DFT results

Formula; Space group; Case; Theory; Remark; Result; experimental value
trigonal CV2; #164; -; r²SCAN; -; "unit-cell edge length a 2.877 Å; c lattice constant 4.501 Å"; a = 2.9, c = 4.587 Å (Mo2C type)
monoclinic intermetallic EuAg4In8; #12; Ag-site Au (Au_Ag), 1 in 8; HSE; -; "density of states N(E) averaged over approximately EF ± 0.4 eV 0.304 states/eV per atom; DOS spin polarization near EF 0.48 %; M_tot per cell 14.12 μ_B; largest atomic spin magnetic moment 7.029 μ_B"; -
trigonal intermetallic Y3Rh2NiIn3; #157; -; BEEF-vdW; -; density of states N(E) averaged over approximately EF ± 0.4 eV 0.660 states/eV per atom; -
orthorhombic palladium tin phosphide Pd7SnP2; #69; -; GGA-PBEsol; doubtful: it relaxed to a cell whose proportions differ from the given one's by over 8%; lowest Γ-point phonon frequency excluding acoustic modes (imaginary reported as negative) 65.85 cm-1; -
rhombohedral thallium indium bromide TlInBr3; #146; In-site Pb (Pb_In) (site 2 of 2), 1 in 6; DD-r2SCANH; doubtful; "M_tot per cell 0.500 μ_B; largest atomic spin magnetic moment 0.179 μ_B"; -
(100) tetragonal rubidium chloride RbCl2 surface; #139; 11.2 Å film; HSE; -; ionization potential (IP) 6.37 eV; -
Li2MgZnN2; R3m; -; TASK; -; "theoretical widest band gap in the vicinity of the Fermi level 2.643 eV; theoretical HOMO-LUMO energy gap ΔEHL 2.643 eV"; -
(100) tetragonal Ti6C2N surface; #136; 7.4 Å film; HSE; -; theoretical band gap 0.00 eV; -
Na2PtS2; Cmc21; -; r²SCAN; -; "unit-cell edge length a 3.560 Å; b lattice parameter 10.36 Å; c lattice constant 10.85 Å"; -
(110) tetragonal intermetallic NbV5W4 surface; #123; 6.5 Å film; GGA-PBEsol; -; surface formation energy 3.10 J m-2; -
orthorhombic intermetallic ZrPt4HgAu3; #42; -; MACE-MPA-0 (machine-learned potential); -; mean atomic volume 17.3 Å^3/atom; -
In2GaSb3; P21; neutral In vacancy (site 2 of 2), 24-atom cell, from the pure elements; GGA-PBEsol; doubtful; defect formation enthalpy ΔHf 2.13 eV; -
rhombohedral Zr3HfSe4H8; #160; -; PET-OMAD-S (machine-learned potential); -; "Hill shear modulus 91.67 GPa; Hill Young's modulus EH 222.6 GPa; elastic modulus C11 268.6 GPa; elastic modulus C12 67.25 GPa; elastic modulus C13 55.98 GPa; elastic modulus C33 272.7 GPa"; -
orthorhombic CuSiO3; #51; Si-site Sn (Sn_Si), 25% Sn; SCAN0; not the ground state; "theoretical widest band gap in the vicinity of the Fermi level 4.785 eV; theoretical HOMO-LUMO energy gap ΔEHL 4.785 eV; M_tot per cell 4 μ_B; largest atomic spin magnetic moment 0.794 μ_B"; undoped CuSiO3 (dehydrated dioptase, R-3): band gap = 3.52 eV (powder, 300 K, UV-VIS reflectance)
orthorhombic intermetallic Hf3Co2Cu2Au; #40; -; PET-OMat-S (machine-learned potential); -; formation energy per atom -0.37 eV/atom; -
(010) monoclinic zirconium platinum germanide Zr2PtGe surface; #11; 5.9 Å film; MS0; doubtful: it includes the strain energy of another functional's geometry; surface formation energy 1.95 J m-2; -
rhombohedral Al3GaBAs5; #160; Ga-site Zn (Zn_Ga), 1 in 4; r²SCAN; doubtful: the moment doesn't fit the electron count, so bands are partly filled on this k-mesh; theoretical HOMO-LUMO energy gap ΔEHL 0.000 eV; -
(110) tetragonal intermetallic TaPt surface; #123; 9.9 Å film; HSE; -; density of states N(E) averaged over approximately EF ± 0.2 eV 0.549 states/eV per atom; -
(11-20) hexagonal Y2CS surface; #194; 3.7 Å film; DFT-LDA; doubtful: it includes the strain energy of another functional's geometry; surface formation energy 1.32 J m-2; -
orthorhombic intermetallic PtZnCo7; #44; -; PET-OMat-S (machine-learned potential); -; formation energy per atom -0.02 eV/atom; -
tetragonal lithium mercury bromide Li2HgBr4; #111; Hg-site In (In_Hg), 1 in 4; PBEsol+D3(BJ); doubtful: it includes the strain energy of another functional's geometry; ΔE_sub -0.13 eV; -
alpha-AgGaO2; R-3m; Se substituting for Ag, 1 in 7; r²SCAN; -; "M_tot per cell 0.996 μ_B; largest atomic spin magnetic moment 0.195 μ_B"; -
rhombohedral Ga2In2P3As; #160; neutral P vacancy (V_P) (site 3 of 6), 48-atom cell, from the pure elements; PET-OMat-S (machine-learned potential); -; defect formation enthalpy ΔHf 2.44 eV; -
orthorhombic Mg2SiO4; #36; Mg-site Re (Re_Mg) (4-fold site), 1 in 12; DFT-LDA; -; "M_tot per cell 3 μ_B; largest atomic spin magnetic moment 2.194 μ_B"; -